Simulation summary

Q: What does PBE+D3(BJ) give for WMoS2Se2 (P3m1) (+3% biaxial strain in the (0001) plane)?
A: The atomic volume is 19.5 Å3/atom.

Task: estimate the r²SCAN result for fluorite-type CoSi2 (Fm-3m) (at 1.5 GPa).
Answer: atomic volume 12.4 Å3/atom
In experiments on CoSi2 (Fm-3m) at ambient pressure, the volume is 12.87 Å³/atom (diffraction).

Task: estimate the SevenNet-l3i5 (machine-learned potential) result for Bi2AlFeO6 (R3).
Answer: atomic volume 12.1 Å3/atom

Task: estimate the PET-OMAD-S+D3(BJ) (machine-learned potential) result for CdZnF4 (Cmmm) (-3% uniaxial strain along [100]).
Answer: atomic volume 13.1 Å3/atom

Task: estimate the PET-MAD-S 1.6+D3(BJ) (machine-learned potential) result for ordered Hf₀.₂₅Zr₀.₇₅O₂ (Amm2) (-1% biaxial strain parallel to (001)).
Answer: atomic volume 11.0 Å3/atom

Task: estimate the MACE-MPA-0 (machine-learned potential) result for Pb₃GeSn₂ (Imm2) (+3% biaxial strain parallel to (010)).
Answer: atomic volume 37.6 Å3/atom

Task: estimate the SevenNet-l3i5 (machine-learned potential) result for L12 Pt₃Zn (Pm3̄m).
Answer: atomic volume 15.2 Å3/atom
As measured, Pt3Zn (Pm-3m) has a volume of 14.75 Å³/atom (diffraction).

Q: What does rev-vdW-DF2 give for Ca₃Cu₂O₄Cl₂ (I4/mmm)?
A: The atomic volume is 14.3 Å3/atom.

Q: What does GGA-PBE give for cadmium metastannate (R32) (+2% biaxial strain parallel to (112̄0))?
A: The atomic volume is 13.8 Å3/atom.

Task: estimate the GGA-PBE result for CePbSc₂O₆ (R32).
Answer: atomic volume 13.6 Å3/atom

Task: estimate the r²SCAN result for LaRhGe₃ (I4mm) (+2.4% biaxial strain parallel to (110)).
Answer: atomic volume 20.4 Å3/atom

Task: estimate the r²SCAN result for zirconia (Pnma).
Answer: atomic volume 21.2 Å3/atom
Experimentally, ZrO2 (P21/c) has a volume of 11.70 Å³/atom (diffraction).

Task: estimate the GFN1-xTB (tight binding) result for CuPt-ordered InAlP2 (R3m).
Answer: atomic volume 23.8 Å3/atom

Q: What does GGA-PBEsol give for cesium tin fluoride (Pm3̄m)?
A: The atomic volume is 21.0 Å3/atom.
Measurements on CsSnF3 (P21/c) find a volume of 22.72 Å³/atom (296 K, diffraction).

Task: estimate the r²SCAN+rVV10 result for ordered GeS₀.₂₅Se₀.₇₅ (P1̄).
Answer: atomic volume 22.9 Å3/atom

Q: What does SevenNet-l3i5 (machine-learned potential) give for FeCo₂ (R3m) (-1.5% biaxial strain parallel to (101̄0))?
A: The atomic volume is 11.7 Å3/atom.